Q: What does PBEsol give for Nb5In (space group P4/mmm, tetragonal)?
A: The density of states within about 0.2 eV of the Fermi energy is 0.773 states/eV per atom.

Q: What does PBEsol give for In2Ga3As3Sb2 (space group R3m) (on the lattice of In2Ga3P3Sb2) (remark: without LO-TO splitting)?
A: The ω_max(Γ) is 272 cm⁻¹.

Task: estimate the PBEsol result for TaMoCo6 (space group P-6m2, hexagonal).
Answer: phonon-limited basal-plane resistivity at 300 K 17.36 μΩ·cm, phonon-limited electrical resistivity ρ_c at 300 K 11.52 μΩ·cm, λ_e-ph 0.215 and electronic mean free path ℓ at 300 K 8.377 nm

Task: estimate the r2SCAN result for ZnMoN2 (space group P6_3/mmc, hexagonal) (+0.5% biaxial strain in the (0001) plane).
Answer: strain energy 0.988 meV atom⁻¹ and average of the two in-plane principal stresses (tension taken as positive) 3.337 GPa

Task: estimate the r2SCAN+D3(BJ)-ATM+SOC result for Cu6MgAl (space group Fm-3m, cubic).
Answer: density of states within about 0.2 eV of the Fermi energy 0.287 states/eV per atom

Q: What does PBEsol give for AgGaCl3Br (space group P1, triclinic) (remark: without LO-TO splitting)?
A: The ω_max(Γ) is 353 cm⁻¹.

Task: estimate the SOGGA11 result for Nb3CN2 (space group Cm, monoclinic).
Answer: density of states within about 0.2 eV of the Fermi energy 0.421 states/eV per atom

Q: What does PBEsol+SOC give for TiMn2O6 (space group P-31m, trigonal) (remark: not the ground state; doubtful)?
A: The CBM effective mass is 2.63 m0.

Q: What does HSE06 give for Cs2TeI4 (space group I4/mmm)?
A: The formation energy from the elements is -1.13 eV/atom.

Task: estimate the MN15 result for BeZn3Te2S2 (space group C2, monoclinic).
Answer: theoretical E_g 4.20 eV

Q: What does PBEsol+DMFT give for CoCu7 (space group Fmmm)?
A: The maximum PM-phase persistent d-shell moment is 1.241 Bohr magnetons, the highest instantaneous on-site magnetic moment of the d electrons is 1.675 Bohr magnetons and the quasiparticle mass renormalization is 3.608.

Q: What does PBEsol give for barium hexafluoronickelate(IV) (BaNiF6) (space group R-3m, rhombohedral) (+2% uniaxial strain along [1-100], other dimensions held)?
A: The strain energy is 1.208 meV atom⁻¹ and the uniaxial stress (tension positive) is 1.358 GPa.

Q: What does r2SCAN give for MgCd3Ge2O8 (space group R-3m)?
A: The mean atomic volume is 11.9 Å3/atom.

Q: What does PBEsol give for CuVO3 (space group Cmcm, orthorhombic)?
A: The frequency of the lowest Γ-point optical mode (negative values denote imaginary frequencies) is -103.1 cm⁻¹.

Q: What does optPBE-vdW give for RbNiAsF6 (space group P3, trigonal)?
A: The net magnetization is 0.22 μ_B/atom.

Q: What does r2SCAN+rVV10 give for BaRhAsO6 (space group P312)?
A: The mean atomic volume is 14.1 Å3/atom.

Task: estimate the PBEsol result for RaMg2SeS2 (space group Immm, orthorhombic).
Answer: formation energy from the elements -1.59 eV/atom

Q: What does mBEEF give for LaCuGe (space group P-6m2, hexagonal)?
A: The theoretical E_g is 0.00 eV.

Q: What does PBEsol give for Au2AgZn (space group P4/mmm, tetragonal) (at 9 GPa)?
A: The density of states within about 0.2 eV of the Fermi energy is 0.264 states/eV per atom and the average v_F is 10.63 10⁵ m/s.

Q: What does LDA give for LaMn2Ge2 (space group Fmmm, orthorhombic)?
A: The density of states within about 0.4 eV of the Fermi energy is 1.041 states/eV per atom, the spin polarization around the Fermi energy is -16.82 % and the highest spin magnetic moment among all atomic sites is 2.407 Bohr magnetons.
When LaMn2Ge2 (I4/mmm) is measured, the ordered moment is 3 μB (for Mn, 2 K, neutron diffraction).

Q: What does HISS give for Hf4TaW3Si4 (space group I-42m, tetragonal) (-1.5% biaxial strain in the (001) plane)?
A: The mean atomic volume is 16.5 Å3/atom.

Task: estimate the PBEsol result for Ti4RhCu (space group Cmmm).
Answer: formation energy from the elements -0.37 eV/atom

Q: What does r2SCAN give for ordered In0.25Ga0.5Al0.25Sb (space group I-4, tetragonal) (+2% uniaxial strain along [110])?
A: The frequency of the lowest Γ-point optical mode (negative values denote imaginary frequencies) is 55.93 cm⁻¹.

Task: estimate the r2SCAN result for Zn2AlNO2 (space group Cmc2_1, orthorhombic).
Answer: mass density 5.003 g/cm^3, avg. NN distance r_NN 1.863 Å, a-axis lattice constant 9.462 Å, unit cell dimension b 5.531 Å, c lattice constant 5.169 Å and mean bond length between the Al site and its 4 nearest neighbours 1.828 Å